Compound & Space group & Method & Volume per atom [Å^3/atom] & experimental value \\
\hline
thorium nitride bromide (ThNBr) & #129 & vdW-DF-cx & 21 & - \\
Sc6AmO12 & R-3 & r²SCAN & 12 & - \\
CoIrP$_2$Ti$_2$ & #26 & r²SCAN & 13 & - \\
IScTe & #156 & r2SCAN+rVV10 & 33 & - \\
IrMg$_2$Ru$_3$Si$_2$ & #115 & r²SCAN & 13 & - \\
BaO$_4$Sb$_2$ & #15 & r²SCAN & 19 & - \\
ZrIrSi & Pnma & PBE & 16 & - \\
CaIMnN & #164 & r2SCAN+rVV10 & 21 & - \\
BiNa$_3$S$_4$Zn & #160 & r²SCAN & 22 & - \\
CrO$_4$Ti & #65 & r2SCAN+U & 10 & - \\
chiolite-type Cr$_3$F$_{14}$Na$_5$ & - & r2SCAN+U & 12 & volume = 12.55 Å³/atom (293 K, diffraction) \\
K$_4$Se$_4$Sn & #114 & PBE & 37 & - \\
YbMg & Pm-3m & r²SCAN & 29 & - \\
CuLu$_2$S$_4$Tl & #63 & r2SCAN+rVV10 & 22 & - \\
B$_2$CS & #160 & r²SCAN & 11 & - \\
CoGa$_5$Pu & #123 & r²SCAN & 17 & - \\
TlGaS2 & I4/mcm & r2SCAN+rVV10 & 23 & - \\
Sr3Cr10O16 & P21/m & r2SCAN+U & 11 & - \\
Ti3Mn3BP2 & P-62m & r²SCAN & 12 & - \\
gallium tantalate (GaTaO$_4$) & #30 & r²SCAN & 11 & - \\
MgTe$_6$Zr$_3$ & #148 & r²SCAN & 29 & - \\
FeTh2Se5 & C2/c & r²SCAN & 25 & - \\
perovskite EuO$_3$V & - & PBE & 11 & - \\
orthorhombic BaNiAc₂O₅ & Immm & r2SCAN+U & 17 & - \\
Ag$_3$Cs$_3$Sb$_2$ & #166 & r²SCAN & 38 & - \\
Fe2O3 & Imm2 & r2SCAN+U & 11 & Fe2O3 (R-3c): volume = 10.06 Å³/atom (diffraction) \\
GeMgMn & #189 & r²SCAN & 17 & GeMgMn (P4/nmm): volume = 17.21 Å³/atom (diffraction) \\
lithium orthothiostannate (Li$_4$SnS$_4$) & #137 & r²SCAN & 21 & - \\
Sr2FeTcO6 & C2/m & r²SCAN & 12 & - \\
Cs$_2$F$_6$Th & #225 & r2SCAN+rVV10 & 23 & - \\
Ba$_2$Mg$_2$Sb$_2$Se & #166 & PBE & 34 & - \\
CsFeTaTe$_4$ & #82 & r²SCAN & 39 & - \\